Mg2Zn11 (Pm-3): calculated and measured properties

Volume. In the lab it is 16.04 Å³/atom (diffraction). Calculations give 14.98 Å³/atom with r2SCAN+rVV10, 15.02 Å³/atom with GGA-PBEsol and 15.19 Å³/atom with r²SCAN.

Formation energy. Experiment gives -116.5 kJ/mol, or -0.09286 eV/atom (formation enthalpy, 298 K, acid solution calorimetry). Calculations give -0.079 eV/atom with r2SCAN+rVV10, -0.074 eV/atom with GGA-PBEsol and -0.084 eV/atom with r²SCAN.